First-principles data

In experiments on unstrained FeCo2Ge (Fm-3m), the saturation moment per atom is 1.525 μB (polycrystal, magnetometry). We ran PBEsol on Heusler FeCo₂Ge [Fm3̄m] (+1.6% uniaxial deformation along [111]) and found that its magnetization M is 1.36 μB/atom.
When Mg₄Mn₄Sn₃Ge [I4mm] is calculated with HSE06, the magnetization M is 1.41 μB/atom.
We ran TM on rutile MoO₂ and found that its magnetization M is 0.67 μB/atom.
When HfV₂S₂Se₄ [P3m1] is calculated with r2SCAN, the magnetization M is 0.23 μB/atom.
When NaAlVO₄ [I4̄] is calculated with HSEsol, the magnetization M is 0.14 μB/atom.
When NdNi₄Ag [F4̄3m] is calculated with PBEsol+U, the magnetization M is 0.47 μB/atom.
When Ti2NiAg [P4/mmm] (on the lattice of Sc2NiAg) is calculated with AM05, the magnetization M is 0.30 μB/atom.
We ran HSE06 on DyRuSi3 [I4mm] and found that its magnetization M is 1.01 μB/atom.
When CoIn [Pm3̄m] (using the RhIn cell parameters) is calculated with r2SCAN+rVV10, the magnetization M is 0.52 μB/atom.
When CrPt₅ [P4/mmm] is calculated with MS-B86bl, the magnetization M is 0.42 μB/atom.
We ran PBEsol on Ti₂CuPdAl₂ [C2/m] and found that its magnetization M is 0.32 μB/atom.
When FeRhSi₂ [P4/mmm] (using the FeCoSi₂ cell parameters) is calculated with mBEEF, the magnetization M is 0.26 μB/atom.
We ran AM05 on Ni₂Ag₃ [R3̄m] (using the Pt₂Ag₃ cell parameters) and found that its magnetization M is 0.12 μB/atom.
We ran r2SCAN on TiNbCoSi₂ [I4̄m2] (pressure: 7.5 GPa) and found that its magnetization M is 0.47 μB/atom.
When TiCo2Ge (Fm-3m) is measured, the saturation moment per atom is 0.5 μB (low temperature compared to Tc, SQUID magnetometry). We ran r2SCAN+rVV10 on TiCo₂Ge [I4/mmm] and found that its magnetization M is 0.50 μB/atom.
When Mn₄Pd [I4/mmm] is calculated with PBEsol (remark: not the ground state), the magnetization M is 0.46 μB/atom.
We ran HSE06 on Au₂CrO₂ [P3̄m1] (biaxial ε_∥ = +0.5%, (0001) plane) (remark: doubtful: the k-mesh, or the interpolation on it, may be too coarse) and found that its magnetization M is 0.59 μB/atom.
We ran PBEsol on ScTiFeRe₃ [R3m] and found that its magnetization M is 0.38 μB/atom.
When RuNi₈ [I4/mmm] is calculated with HLE17, the magnetization M is 0.77 μB/atom.
We ran PBEsol on MnFe₅ [P2/m] and found that its magnetization M is 1.89 μB/atom.
When Cr₂InGaO₈ [Imm2] is calculated with rVV10, the magnetization M is 0.17 μB/atom.
We ran r2SCAN on CdV₂Te₄ [C2/m] (using the MgV₂Te₄ cell parameters) and found that its magnetization M is 0.57 μB/atom.
When FeSbO₄ [Cmmm] is calculated with LDA+U, the magnetization M is 0.83 μB/atom.
When NiSiO₃ [R3̄] (uniaxial [0001] strain of -2.25%, laterally clamped) is calculated with WC, the magnetization M is 0.40 μB/atom.